First-principles data

1. Mg₂HfZn₆ [No. 191]: r2SCAN+D3(BJ)-ATM mean atomic volume 16.2 Å^3/atom
2. B2 AuMg [Pm-3m], +1.5% biaxial strain in the (001) plane: r2SCAN+SOC mean atomic volume 17.4 Å^3/atom; vs expt.: unstrained AuMg (Pm-3m): volume 17.31 Å³/atom (diffraction)
3. Ti₃C₂ [No. 12]: GGA-PBEsol mean atomic volume 11.8 Å^3/atom
4. MgZn₂Ir [No. 225]: PET-OMAD-S (machine-learned potential) mean atomic volume 14.3 Å^3/atom
5. YScV₂O₈ [No. 82], +1.5% biaxial strain in the (001) plane: GGA-PBEsol mean atomic volume 11.1 Å^3/atom
6. Cd₃Sn₂Se₂Te₃ [No. 160]: GGA-PBEsol mean atomic volume 26.5 Å^3/atom
7. PtRhSi [F-43m]: HSEsol mean atomic volume 14.3 Å^3/atom
8. Mg₂Si₂PSbAs₂ [No. 5], -3% biaxial strain in the (001) plane: GGA-PBEsol mean atomic volume 23.2 Å^3/atom
9. AlMo₅ [No. 65]: r²SCAN mean atomic volume 15.5 Å^3/atom
10. YMgAl [No. 74]: SevenNet-0 (machine-learned potential) mean atomic volume 22.6 Å^3/atom
11. LaY2LuO6 [P3m1], -1% biaxial strain in the (0001) plane: r²SCAN mean atomic volume 13.9 Å^3/atom
12. InBN₂ [No. 115]: PET-MAD-S 1.6 (machine-learned potential) mean atomic volume 9.9 Å^3/atom